Computed values

| compound | space group | case | method | result | experimental value |
|---|---|---|---|---|---|
| rhombohedral PbMnI4 | R-3m, rhombohedral | - | r2SCAN+rVV10 | energy of formation -0.75 eV/atom | - |
| MgNb2O4 | Pnnm | - | r2SCAN meta-GGA | density 5.83 g/cm³; energy above competing phases -10 meV/atom; cohesive energy 6.46 eV/atom | - |
| rhombohedral Pt4AlSi | R-3m, rhombohedral | - | r2SCAN meta-GGA | density 14.78 g/cm³; cohesive energy 6.02 eV/atom; states at Fermi level 0.141 per eV per atom | - |
| MgIn2Se4 | Fd-3m | gap: G0W0, wavelength: 480, thickness: 500 | G0W0@r2SCAN | calculated band gap by G0W0 to which the spectrum is moved 2.08 eV | - |
| cubic cerium dialuminide | Fd-3m, cubic | - | r2SCAN meta-GGA | volume 21.2 Å³/atom | volume = 21.74 Å³/atom (diffraction) |
| rosiaite-type nickel(II) antimonate | P-31m, trigonal | - | r2SCAN meta-GGA | density 6.46 g/cm³; energy above competing phases 105 meV/atom; cohesive energy 4.39 eV/atom | - |
| Mn2O(SO4) | C2/m | - | r2SCAN+U | energy of formation -1.86 eV/atom | - |
| tetragonal Rb2CoF4 | I4/mmm, tetragonal | - | r2SCAN+U | energy of formation -2.76 eV/atom | - |